Computed values

Task: estimate the HSE06 result for Ba2Nb2TeO10 [Pbca].
Answer: calculated Eg^dir 5.02 eV

Q: What does r²SCAN give for alpha-molybdenum digermanide (101)?
A: The surface energy γ is 1.8 J/m^2.

Task: estimate the band alignment (HSE06, as a correction to r2SCAN+rVV10) result for the (010) surface of Li2MgSiO4 [Pc] (atoms: as cut, against: water).
Answer: energy difference EC − E(H⁺/H₂) at pH 7 (HSE06, vacuum scale) 4.68 eV, E(O₂/H₂O) − EV (HSE06, pH 7) 1.05 eV and min(HER margin, OER margin) at pH = 7 from HSE06 1.05 eV

Task: estimate the HSE06 result for AgCu2PS4 [Pmn21].
Answer: calculated Eg^dir 2.62 eV and calculated band-gap energy (incl. SOC) 2.44 eV

Task: estimate the HSE06 result for SrB2S4 [R-3, rhombohedral].
Answer: calculated energy band gap 3.9 eV

Q: What does r2SCAN+U give for ilmenite-type zinc metatitanate (0001) [R-3, rhombohedral]?
A: The surface energy γ is 0.7 J/m^2.

Q: What does r²SCAN give for Al2YGe2 [P-3m1, trigonal]?
A: The ΔEf is -0.5 eV/atom.

Task: estimate the RPBE result for CoFe12Ge3 (110) [Pm-3m, cubic].
Answer: energy of oxygen adsorption with the revised Perdew–Burke–Ernzerhof (RPBE) functional -0.672 eV

Task: estimate the r²SCAN result for YRb5O4 (101) [Pmmn, orthorhombic].
Answer: surface energy γ 0.3 J/m^2

Q: What does r2SCANh give for Ti15InO32 [P-4m2, tetragonal]?
A: The ΔEf is -3.2 eV/atom.

Q: What does r2SCAN+rVV10 give for alpha-zinc pyrovanadate [C2/c, monoclinic]?
A: The mean atomic volume is 13 A^3/atom.
In the lab, Zn2V2O7 (C2/m) shows a volume of 12.71 Å³/atom (diffraction).

Task: estimate the B3LYP result for CaZrAs2O8 [I-4m2, tetragonal].
Answer: magnetization M 0.0 μB/atom

Task: estimate the r²SCAN result for a zinc self-interstitial (Zn_i) in Zr8ZnN4 [I4/m, tetragonal].
Answer: binding energy of a single interstitial Zn atom -0.85 eV, voltage for inserting one zinc atom -0.42 V, ΔV on adding one Zn atom 18.4 Å^3 and change in total magnetic moment of the cell on adding one Zn atom 0.00 μB

Task: estimate the r²SCAN result for a neutral tin-site vacancy (V_Sn) in Sn4Pd6La [P-6m2, hexagonal].
Answer: vacancy-induced change in total magnetic moment 0.00 μB

Task: estimate the r²SCAN result for Dy4Hg [I4/mmm].
Answer: mean atomic volume 29 A^3/atom

Task: estimate the HSE06+D3 result for Sb3PSe6 [P21/m].
Answer: magnetization M 0.0 μB/atom

Q: What does the study of a defect (r2SCAN+rVV10, against HSE06's band edges) give for an interstitial zinc atom (Zn_i) in CdSb2 [I4_122, tetragonal]?
A: The E_f(defect) at EF = (EV + EC)/2 for the most favorable chemical potentials is 0.20 eV and the interstitial formation energy at mid-gap (elemental reference) is 0.03 eV.

Task: estimate the r2SCAN+rVV10 result for Ni3Hf [R-3m, rhombohedral].
Answer: calculated energy band gap 0.0 eV

Q: What does r²SCAN give for the (105) surface of alpha-ThSi2-type LaSi2 [I41/amd]?
A: The work function is 3.6 eV.

Task: estimate the r²SCAN result for SnTiO4 (010) [Cmmm, orthorhombic].
Answer: anion-site hydrogen adsorption energy ΔE_ads -0.31 eV

Q: What does r²SCAN give for AlCo6Si [P4/mmm, tetragonal]?
A: The G is 105 GPa and the Young's modulus of elasticity is 270 GPa.

Task: estimate the r²SCAN result for Ga3IrTb (212) [Pnma, orthorhombic].
Answer: work function 3.9 eV

Q: What does r²SCAN give for NiNb3 (111) [Pm-3n, cubic] (remark: on (111), with the saddle 0.72 eV below the gas)?
A: The r2SCAN H2O(g) dissociative chemisorption barrier is 0.00 eV.

Q: What does LDA give for Zn2Pt9Sb [P4/mmm, tetragonal]?
A: The incompressibility is 254 GPa.